{"formula": "LiHAlPO5", "sg": "#2", "case": "silicon replacing aluminum (site 1 of 2), substituted fraction x = 1/4", "xc": "HSE", "lattice parameter a [Å]": 5.061, "lattice constant b [Å]": 5.220, "unit-cell parameter c [Å]": 7.119, "mean dopant-site bond length (CN = 6) [Å]": 1.975, "volume change per atom [%]": 1.926}
{"formula": "SrY3Co", "sg": "#166", "case": "nickel replacing cobalt, substituted fraction x = 1/7", "xc": "r²SCAN", "lattice parameter a [Å]": 7.657, "unit-cell parameter c [Å]": 9.364, "mean dopant-site bond length (CN = 6) [Å]": 2.751, "volume change per atom [%]": 0.411}
{"formula": "CaAu2Ge2", "sg": "#139", "xc": "r²SCAN", "lattice parameter a [Å]": 4.447, "unit-cell parameter c [Å]": 10.34, "experiment": "a = 4.43, c = 10.23 Å (ThCr2Si2 type, X-ray diffraction)"}
{"formula": "Ca3Cu2Ni2As4", "sg": "#164", "case": "hafnium replacing calcium (next to 6 As and 6 Cu), substituted fraction x = 1/9", "xc": "r²SCAN", "lattice parameter a [Å]": 4.028, "unit-cell parameter c [Å]": 14.51, "mean dopant-site bond length (CN = 12) [Å]": 2.990, "volume change per atom [%]": -2.413}
{"formula": "tetragonal barium titanate", "xc": "r²SCAN", "lattice parameter a [Å]": 3.972, "unit-cell parameter c [Å]": 4.113, "experiment": "a = 4, c = 4.03 Å (tetragonal perovskite (E2_1))"}
{"formula": "B2 YIn", "sg": "Pm-3m", "case": "Ta substituting for Y, 1 in 16", "xc": "r²SCAN", "lattice parameter a [Å]": 3.728, "mean dopant-site bond length (CN = 8) [Å]": 3.140, "volume change per atom [%]": -2.039}
{"formula": "Ti3Sn", "sg": "#63", "xc": "r²SCAN", "lattice parameter a [Å]": 5.732, "lattice constant b [Å]": 10.49, "unit-cell parameter c [Å]": 4.735, "calculated density [g cm⁻³]": 6.117, "mean nearest-neighbour (NN) spacing [Å]": 2.818, "closest atom–atom distance [Å]": 2.770, "experiment": "a = 5.87, b = 10.37, c = 4.76 Å (93 K, powder X-ray diffraction, on the paper's own axes); Ti3Sn (P63/mmc): density 6 g/cm³"}
{"formula": "AgC4N3 (silver tricyanomethanide)", "sg": "#46", "case": "rhodium replacing silver, doped with 16.7% rhodium", "xc": "r2SCAN+rVV10", "lattice parameter a [Å]": 7.776, "lattice constant b [Å]": 9.596, "unit-cell parameter c [Å]": 6.163, "volume change per atom [%]": -3.131}